Calculated properties

Compound	Space group	Case	Method	Remark	Calculated min. direct gap [eV]	measured
SnSb2Te4	R-3m	sheet, 2 layers	HSEsol	-	0.522	-
rutile GeO2	P42/mnm	(100) surface, 11.1 Å film	LAK	-	2.985	bulk GeO2 (rutile, P42/mnm): band gap 4.6 eV
rhombohedral InGaSeTe	R3m	isolated sheet, 2 layers thick	PBE+D3(BJ)	-	1.091	-
rhombohedral Al$_{2}$SeS	R3m	-	HSE06+D3(BJ)	-	3.268	-
cubic HfFeSe	F$\bar{4}$3m	(110) surface, t$_{film}$ = 4.1 Å	GGA-PBEsol	doubtful: the gap is so narrow that the bands may be crossed or inverted	0.252	-
trigonal InAlN$_{2}$	P3m1	-	GGA-PBEsol	-	0.641	Al0.5In0.5N (alloy, wurtzite, P63mc): optical gap 2.56 eV (film, sputtered on sapphire, degenerate n-type 10^20-10^21 cm-3, Burstein-Moss shifted)
orthorhombic Ge$_{2}$SSe	Pmc2$_{1}$	isolated sheet, 2 layers thick	LDA	-	1.216	bulk Ge2SSe (alloy, Pnma): smallest direct gap 1.38 eV (polarised absorption and photoreflectance)
MgZn5O6	P31m	(10-10) surface, 14.8 Å film	HSE06@PBE	-	3.050	-
monoclinic SnPtS$_{2}$Se$_{2}$	Pm	isolated sheet, 1-layer slab	rev-vdW-DF2	-	1.388	-
monoclinic Pb$_{2}$Be$_{2}$MgS$_{5}$	C2/m	-	r²SCAN	-	1.354	-
YGaSe3	P3m1	sheet, 1 layer	HSE06@PBE	-	0.853	-
monoclinic In$_{3}$GaTe$_{2}$Se$_{2}$	Cm	-	HSE	-	0.842	-
tetragonal In$_{2}$AlP$_{3}$	I$\bar{4}$m2	(100) surface, t$_{film}$ = 8.1 Å	LDA	-	1.470	-
rhombohedral Ga$_{3}$Al$_{2}$As$_{5}$	R3m	(11$\bar{2}$0) surface, t$_{film}$ = 4.1 Å	GGA-PBE	-	1.840	Al0.40Ga0.60As (alloy, F-43m): band gap 1.92 eV (film, 296 K, band-edge photoluminescence peak energy, composition by AES)
KNaTe	Pnma	(001) surface, 9.2 Å film	HSE06@PBE	-	2.506	-
KYF4	R-3m	-	PBE0	-	9.978	-